Simulation summary

Task: estimate the r²SCAN+rVV10 result for the (131) surface of HoErB8 in Cmmm.
Answer: surface energy per unit area 2.39 J/m2

Q: What does r²SCAN+rVV10 give for RbSeS in C2/c?
A: The incompressibility is 14 GPa.

Task: estimate the r²SCAN+U result for the sodium lanthanum cobalt oxide NaLaCo2O5 in Pnma.
Answer: cell volume per atom 11.2 Å^3/atom

Task: estimate the HSE06 result for AlN in Fm-3m.
Answer: computed energy band gap 6.16 eV
Measurements on AlN (wurtzite, P63mc) find a band gap of 6.0 eV (300 K).

Q: What does HSE06 give for the sodium tungsten sulfide Na4W5S20 in P1?
A: The computed min. direct gap is 1.99 eV and the computed fundamental gap including spin–orbit effects is 1.88 eV.

Q: What does r²SCAN+rVV10 give for the copper indium selenide CuInSe2 in Pbam?
A: The cell volume per atom is 24.2 Å^3/atom.
In experiments on CuInSe2 (I-42d), the volume is 24.26 Å³/atom (diffraction).

Task: estimate the r2SCAN result for Y5Si3C in P6_3/mcm.
Answer: formation energy -0.72 eV/atom

Q: What does r2SCAN give for the (11-20) face of MgBe2(PO4)2 in R3?
A: The surface energy per unit area is 0.95 J/m2.

Q: What does r²SCAN+rVV10 give for Bi4SbS7 in Cm?
A: The volumetric mass density is 6.44 g/cm^3, the decomposition energy (negative if stable) is 87 meV/atom, the energy of cohesion is 3.21 eV/atom and the total density of states (TDOS) at EF is 0.31 per eV per atom.

Q: What does HSE06 give for the barium lanthanum cadmium selenide BaLa2CdSe5 in I4/mcm?
A: The computed energy band gap is 1.40 eV.

Q: What does r2SCAN give for the (001) face of tungsten indium arsenide W9InAs2 in P4/mmm?
A: The work function Φ is 3.74 eV.

Task: estimate the r2SCAN result for the cobalt gold nitride Co15Au5N4 in P-3m1.
Answer: cell volume per atom 11.5 Å^3/atom

Task: estimate the r2SCAN result for the molybdenum gallium germanide MoGaGe in Fdd2.
Answer: incompressibility 173 GPa

Q: What does r2SCAN give for YPu2 intermetallic in P6/mmm?
A: The magnetization M is 0.00 μ_B/atom.

Q: What does r²SCAN+U give for the nickel molybdenum oxide NiMo2O7 in P2_12_12?
A: The cell volume per atom is 15.0 Å^3/atom.

Q: What does r2SCAN give for BAs3N in P1?
A: The magnetization M is 0.00 μ_B/atom.

Q: What does r2SCAN give for NaCa12Sn4SbTe18 in P4mm?
A: The volumetric mass density is 4.81 g/cm^3, the decomposition energy (negative if stable) is 21 meV/atom and the energy of cohesion is 3.67 eV/atom.

Q: What does r2SCAN give for ScH2Br in Pca2_1?
A: The volumetric mass density is 3.29 g/cm^3, the decomposition energy (negative if stable) is 44 meV/atom and the energy of cohesion is 3.52 eV/atom.

Q: What does r2SCAN give for the cesium scandium fluoride CsScF4 in Ama2?
A: The computed energy band gap is 7.18 eV.

Task: estimate the r2SCAN result for TaHg2Ga in P4/mmm.
Answer: volumetric mass density 14.61 g/cm^3, decomposition energy (negative if stable) 449 meV/atom, energy of cohesion 2.64 eV/atom and total density of states (TDOS) at EF 0.36 per eV per atom

Task: estimate the r²SCANh result for La8Ti7IrNb7WO48 in P1.
Answer: computed energy band gap 1.83 eV

Q: What does r²SCAN+rVV10 give for RbCa2AsI2 in P-3m1?
A: The volumetric mass density is 3.92 g/cm^3, the decomposition energy (negative if stable) is 33 meV/atom and the energy of cohesion is 3.51 eV/atom.

Task: estimate the r2SCAN result for the titanium tantalum mercury carbide Ti2Ta3Hg2C4 in P-3m1.
Answer: magnetization M 0.00 μ_B/atom

Task: estimate the HSE06 result for SiB4O8 in I-4.
Answer: formation energy -2.56 eV/atom